Simulation summary

| Formula | Space group | System | Theory | Remark | Result | expt. |
|---|---|---|---|---|---|---|
| rhombohedral Zr2SrBaO6 | #160 | under 10 GPa pressure | HISS+SOC | doubtful: the cell's symmetry or starting geometry may have kept it from a lower structure | computed minimum direct energy gap 5.760 eV | - |
| tetragonal diiron boride (Fe2B) | #140 | parallel spin configuration | PBEsol+SOC | - | magnetic moment per atom 1.11 μB per atom | Fe2B (Al2Cu type, I4/mcm): saturation moment per atom 1.28 μB (bulk magnetic measurements) |
| triclinic C26H16 | #2 | - | r2SCANh | - | computed energy band gap 0.51 eV | optical gap 1.4 eV (lowest singlet exciton) |
| tetragonal GaRh6Mo | #123 | - | SevenNet-0 (machine-learned potential) | - | bulk elastic modulus 242 GPa | - |